When orthorhombic NiGe (-3% uniaxial strain along [010]) is calculated with r2SCAN meta-GGA, the bulk resistivity at room temperature is 11.6 uOhm cm. As measured, NiGe (Pnma) has a resistivity of 13.5 μΩ cm (film, 73 nm, 295 K).
When La2Sc2Ge2N in No. 139 is calculated with GGA-PBEsol, the bulk resistivity at room temperature is 107.2 uOhm cm.
When YSc2In3 in No. 123 is calculated with GGA-PBEsol, the bulk resistivity at room temperature is 40.6 uOhm cm.
We ran r2SCAN meta-GGA on γ-TiAl in P4/mmm and found that its bulk resistivity at room temperature is 16.7 uOhm cm. As measured, TiAl (phase not stated) has a resistivity of 48.5 μΩ cm (fused sample).
We ran GGA-PBEsol on Li5Cd4 in No. 164 and found that its bulk resistivity at room temperature is 12.1 uOhm cm.
When Sr2NiAuN in No. 123 is calculated with r2SCAN meta-GGA, the bulk resistivity at room temperature is 15.8 uOhm cm.
We ran r2SCAN meta-GGA on La3MgN in No. 123 (on the lattice of La3ZnN) and found that its bulk resistivity at room temperature is 52.5 uOhm cm.
When Ba2SrGa2 in No. 164 is calculated with GGA-PBEsol, the bulk resistivity at room temperature is 103.5 uOhm cm.
When La3YAl8 in No. 156 is calculated with GGA-PBEsol, the bulk resistivity at room temperature is 65.9 uOhm cm.
We ran r2SCAN meta-GGA on NbMo in No. 65 and found that its bulk resistivity at room temperature is 5.3 uOhm cm.
We ran GGA-PBEsol on CaInGe in No. 12 (on the lattice of SrInGe) and found that its bulk resistivity at room temperature is 55.4 uOhm cm.
When Mg3GaN in Pm-3m is calculated with GGA-PBEsol, the bulk resistivity at room temperature is 14.6 uOhm cm.
When ScPdGe in No. 189 is calculated with r2SCAN meta-GGA, the bulk resistivity at room temperature is 49.8 uOhm cm.
When BaAgAuGa2 in No. 44 is calculated with GGA-PBEsol, the bulk resistivity at room temperature is 34.2 uOhm cm.
We ran r2SCAN meta-GGA on Ta2NbB6 in No. 191 and found that its bulk resistivity at room temperature is 12.6 uOhm cm.
When NbW3CN3 in No. 187 is calculated with r2SCAN meta-GGA, the bulk resistivity at room temperature is 22.6 uOhm cm.
When TiCuAl6 in Fm-3m is calculated with r2SCAN meta-GGA, the bulk resistivity at room temperature is 9.4 uOhm cm.
When CdCuSi in No. 216 is calculated with GGA-PBEsol, the bulk resistivity at room temperature is 9.2 uOhm cm.
When Ru3Ni3Ge2Si in P-62m is calculated with r2SCAN meta-GGA (remark: doubtful), the bulk resistivity at room temperature is 87.2 uOhm cm.
We ran r2SCAN meta-GGA on TiNiCuSi2 in No. 119 and found that its bulk resistivity at room temperature is 17.2 uOhm cm.
When NbZn2Mg in P4/mmm is calculated with r2SCAN meta-GGA, the bulk resistivity at room temperature is 15.2 uOhm cm.
We ran GGA-PBEsol on YCu2Si in No. 194 and found that its bulk resistivity at room temperature is 28.0 uOhm cm.
We ran GGA-PBEsol on TiZn3 in No. 194 (on the lattice of ZrZn3) and found that its bulk resistivity at room temperature is 52.1 uOhm cm.
We ran r2SCAN meta-GGA on WMo5 in No. 164 and found that its bulk resistivity at room temperature is 5.9 uOhm cm.